PbCdTe2 [P63mc], freestanding sheet, N = 3 layers by rVV10 -> average nearest-neighbor distance 2.930 Å, distance between the outermost atomic planes 22.72 Å, average interlayer spacing 8.498 Å
(0001)-oriented tin dioxide surface [P3221], 10.6 Å thick film by PBE -> VBM depth below vacuum 7.45 eV [expt.: SnO2 (rutile, P42/mnm): ionisation energy = 8.5 eV]
(001)-oriented beta-cobalt surface, 12.1 Å thick film by PBEsol -> magnetic moment per atom 1.70 μB per atom
(100)-oriented SnGeO4 surface [Pmn21], 9.3 Å thick film by PET-OMat-S (machine-learned potential) -> specific surface energy 1.48 J/m^2